orthorhombic Ni₂SrRaSi₂ (space group Pcca, No. 54) / r²SCAN / volume 23.8 Å³/atom
Ba2PtH (space group P-3m1) / r2SCAN+rVV10 / volume 29.2 Å³/atom
hexagonal ScCuO₃ (space group P6₃/mmc, No. 194) / r²SCAN / volume 10.7 Å³/atom
orthorhombic AlOF (space group Pmmn, No. 59) / r2SCAN+D4 / volume 9.8 Å³/atom
rhombohedral IrZnF₆ (space group R-3, No. 148) / r²SCAN / volume 12.4 Å³/atom
fergusonite-type TaNdO₄ / r²SCAN / volume 13.3 Å³/atom; vs experiment: volume = 13.06 Å³/atom (diffraction)
orthorhombic InCo₂Tb (space group Pmma, No. 51) / r²SCAN / volume 18.1 Å³/atom
trigonal IrTe₂ (space group P-3m1, No. 164) / r²SCAN / volume 25.1 Å³/atom; vs experiment: IrTe2 (C2): volume = 23.77 Å³/atom (100 K, diffraction)
trigonal IrSrBaK (space group P3m1, No. 156) / r²SCAN / volume 48.1 Å³/atom
Li4AsCl (space group I41/a) / r²SCAN / volume 18.9 Å³/atom
orthorhombic ZnBaCl₄ (space group Pbcn, No. 60) / r2SCAN+rVV10 / volume 27.9 Å³/atom; vs experiment: volume = 28.37 Å³/atom (diffraction)
KBi2CuS4 (space group Cmc21) / PBEsol / volume 23.9 Å³/atom; vs experiment: volume = 24.71 Å³/atom (diffraction)